Calculated properties

## ordered Sn0.5Ge0.5 (P-3m1, #164), under 4 GPa pressure
vdW-DF3-opt1 results
lowest zone-center optical phonon frequency (negative if imaginary): 23.64 cm-1

## Ni2LaBaP2 (P-3m1, #164)
DFT (r2SCAN) results
density ρ: 6.121 g/cc
mean NN distance: 2.610 Å
lattice parameter a: 4.000 Å
c: 8.920 Å
average of the 3 shortest interatomic distances from the P site: 2.309 Å

## CaGeF6 (R-3)
DFT (r2SCAN) results
electron effective mass: 0.68 mₑ

## ringwoodite (magnesium orthosilicate), ε_[111] = -3%, uniaxial
PBEsol+D3(BJ) results
volume: 9.2 Å^3/atom
experiment: unstrained Mg2SiO4 (Fd-3m): volume 9.36 Å³/atom (diffraction)

## hcp titanium, ε_[11-20] = +1%, uniaxial
DFT (LDA) results
volume: 16.2 Å^3/atom
experiment: unstrained Ti (P63/mmc): volume 17.64 Å³/atom (diffraction)

## ordered Cs0.5K0.5Br (Fm-3m, #225), fixed RbKBr2 cell
DD-RSH-CAM results
calculated lowest direct band-gap energy E_dir: 7.426 eV

## CaZnCl4 (I41/a)
PET-MAD-S 1.6 (machine-learned potential) results
second-order elastic constant C44: 12.90 GPa
highest Gamma-point phonon wavenumber of the calculated cell: 298.8 cm-1
Poisson's ratio (Hill): 0.332
longitudinal sound velocity v_l (polycrystalline): 4.687 km/s
polycrystalline transverse sound velocity: 2.353 km/s
Debye temperature from elastic constants: 274.9 K

## Al3N2P (I-4m2, #119)
HISS results
calculated lowest direct band-gap energy E_dir: 2.014 eV
VRH shear modulus G: 88.67 GPa
Young's modulus E in the Hill approximation: 225.1 GPa
second-order elastic constant C11: 315.3 GPa
second-order elastic constant C12: 60.21 GPa
second-order elastic constant C13: 132.8 GPa

## fluorite-type Sn2Pt, (110)-plane biaxial strain: +2.4%, cell clamped out of plane
DFT-PBEsol results
lowest zone-center optical phonon frequency (negative if imaginary): 108.4 cm-1

## TiAgLiMgSe4 (I-4, #82)
DFT-PBEsol results
second-order elastic constant C33: 48.71 GPa
second-order elastic constant C44: 11.14 GPa
highest Gamma-point phonon wavenumber of the calculated cell: 336.8 cm-1
ΔE_mix vs. I-4 MgAg2TiSe4 and I-4 MgLi2TiSe4: -2.488 meV atom⁻¹
Poisson's ratio (Hill): 0.392
longitudinal sound velocity v_l (polycrystalline): 3.599 km/s

## Ca2BaSeO6 (R-3, #148), +1% equibiaxial strain in (0001)
DFT-PBEsol results
remark: without LO-TO splitting
ω_max(Γ): 659 cm-1

## ZnNiFe2N (P4/mmm, #123)
DFT (r2SCAN) results
D(E) averaged from about 0.4 eV below to about 0.4 eV above E_F: 0.517 states/eV per atom
electron spin polarization in an energy window around E_F: -57.44 %
max. atomic spin moment m_s: 2.466 μ_B

## ordered Mg0.2Zn0.8Se0.4Te0.6 (I-4m2, #119), +2.4% [001] uniaxial strain, lateral dimensions fixed
HISS+SOC results
calculated band gap E_g: 2.01 eV

## SnTiSr2O6 (I4/m, #87)
PBEsol+U+D3(BJ)-ATM results
orientationally averaged electronic relative permittivity ε_r,∞: 4.816
polarization-averaged long-wavelength refractive index: 2.195

## Mg2WCu3 (P4/mmm)
DFT (r2SCAN) results
volume: 14.4 Å^3/atom

## Al2PtCo (P21, #4)
DFT-PBEsol results
D(E) averaged from about 0.4 eV below to about 0.4 eV above E_F: 0.634 states/eV per atom
electron spin polarization in an energy window around E_F: -24.06 %
VRH shear modulus G: 75.58 GPa
Young's modulus E in the Hill approximation: 198.9 GPa
highest Gamma-point phonon wavenumber of the calculated cell: 393.4 cm-1
max. atomic spin moment m_s: 0.564 μ_B

## TlRb2Gd3S6 (C2/m, #12)
DFT (r2SCAN) results
bulk modulus B: 46 GPa

## Rb2Li2MgZnSe4 (C222)
DFT-PBEsol results
volume: 24.6 Å^3/atom

## LaKO2 (P63/mmc, #194)
hybrid DFT (HSE06) results
volume: 18.7 Å^3/atom
experiment: LaKO2 (R-3m): volume 18.49 Å³/atom (diffraction)

## MgSc3Pt2 (P4/mmm)
PET-MAD-S 1.6 (machine-learned potential) results
volume: 19.3 Å^3/atom

## NiCoHfSi2 (I-4m2, #119)
DFT (r2SCAN) results
magnetic moment: 0.24 μB/atom

## ZrVNiSi3 (Amm2)
MS-B86bl results
formation energy per atom: -0.45 eV per atom

## AuSbAs (P3m1)
RPA@r2SCAN results
formation energy per atom: 0.07 eV per atom

## ordered W0.2Mo0.8C (P-6m2, #187)
DFT (r2SCAN) results
D(E) averaged from about 0.2 eV below to about 0.2 eV above E_F: 0.191 states/eV per atom